| Formula | Space group | System | Functional | Result | expt. |
|---|---|---|---|---|---|
| TiGeO$_4$ | No. 18 | - | r2SCAN+rVV10 | ρ$_{calc}$ 5.31 g cm⁻³; signed distance to the hull of all other phases (positive above) 43 meV/atom; E$_{coh}$ per atom 5.99 eV per atom | - |
| BaHfTe$_3$ | No. 62 | - | r2SCAN+rVV10 | shear modulus of elasticity 22 GPa; Young's modulus E 56 GPa | - |
| AsTe$_2$ | No. 164 | - | r2SCAN+rVV10 | bulk modulus B$_0$ 33 GPa | - |
| La$_3$Rh$_9$SiB$_5$ | No. 189 | spin-orbit: if heavy | r2SCAN | r2SCAN logarithmically averaged phonon energy ħω_log, with the spin-orbit coupling correction if any 12.7 meV; clean-limit λ$_L$ (r2SCAN, SOC-corrected where applicable) 54 nm; clean-limit coherence length (r2SCAN, with any SOC correction) 130 nm; relative spread of the superconducting gap over the Fermi surface (r2SCAN, with any SOC correction) 88 %; r2SCAN λ⟨ω²⟩ with spin-orbit correction where applied 377 meV² | - |
| ThMo$_6$S$_8$ | No. 148 | - | r2SCAN | ρ$_{calc}$ 6.42 g cm⁻³; signed distance to the hull of all other phases (positive above) -29 meV/atom; E$_{coh}$ per atom 5.33 eV per atom | - |
| Y$_4$In$_2$O$_9$ | No. 36 | wavelength: 213, thickness: 1200, diameter: 40, bias: 3, gap: HSE06, bands: semilocal | AMSET (on r2SCAN's bands) | electron mobility in the photodiode 78.9 cm² V⁻¹ s⁻¹; photodiode hole mobility μ$_h$ 3.2 cm² V⁻¹ s⁻¹ | - |
| germylpotassium (KGeH$_3$) | No. 62 | - | r2SCAN | volume 16.7 Å³ per atom | - |
| WSb$_2$O$_6$ | No. 42 | - | HSE06 | calculated minimum direct energy gap 3.46 eV | WSb2O6 (P-1): band gap 2.38 eV (nanostructure, UV-vis absorption edge of a suspension) |
| ZrI2 | P63/mmc | temperature: 900, bands: hse06, carriers: holes, doping: 19 | strained cells' stresses (r2SCAN) | input longitudinal modulus for the AMSET calculation 39 GPa | - |
| AgHg$_3$ | No. 187 | - | LDA | magnetization M 0.00 μB/atom | - |
| YPtAs | No. 216 | temperature: 300 | Boltzmann equation in PET-MAD, on a structure that the potential relaxed and DFT didn't | relative coherence contribution to the lattice thermal conductivity at room temperature (BTE, machine-learned potential) 5.32 %; proportion of heat-carrying phonon scattering due to 4-phonon interactions at room temperature (Peierls-Boltzmann equation, machine-learning force field) 29.2 %; Λ at κ$_{cum}$/κ$_L$ = 0.5 (MLP-based phonon BTE, 300 K) 63.6 nm; κ$_L$ along a at room temperature (MLIP, BTE) 1.39 W/m·K; κ$_L$ along b at room temperature (BTE, MLIP) 1.39 W/m·K; c-axis κ$_{lat}$ at room temperature from Boltzmann transport with a machine-learned force field 1.39 W/m·K | - |
| ScTi$_3$Mo$_2$C$_6$(10$\bar{1}$4) | No. 166 | - | r2SCAN | work function Φ 3.83 eV | - |
| Hf2Ti3GeO12 | Cmm2 | - | r2SCAN | formation energy -3.18 eV per atom | - |
| InGeTe$_2$ | No. 123 | - | r2SCAN | formation energy -0.17 eV per atom | - |
| ThCuSiTe | No. 129 | - | r2SCAN | magnetization M 0.00 μB/atom | - |
| ordered CuSe$_{0.5}$S$_{1.5}$ | No. 4 | - | r2SCAN+rVV10 | reflectivity difference ΔR between polarisations at λ = 633 nm 0 points; a* − b* 10 | - |